Calculated properties

PBEsol+DMFT predicts that MgCuZn2Se4 (I-42m) (-2% uniaxial strain along [100]) has a theoretical band gap of 0.0 eV.
N12 gives PbGeSeO6 (P312) (+1.5% uniaxial strain along [0001], other dimensions held) an energy relative to the unstrained cell of 0.936 meV/atom and a uniaxial stress, positive in tension of 2.192 GPa.
HSE06+D3(BJ) predicts that C12H6Se6 (C2/c) has a volume of 15 Å³ per atom. When it is measured, the volume is 16.01 Å³/atom (295 K, diffraction).
r2SCAN gives BaSrCdLaTe4 (Imma) (Imma order with 50% unlike pairs) (remark: doubtful: the average over energy may be far from the value at the Fermi level itself, and can even change the other way) a density of states within about 0.4 eV of the Fermi level of 0.463 states/eV per atom.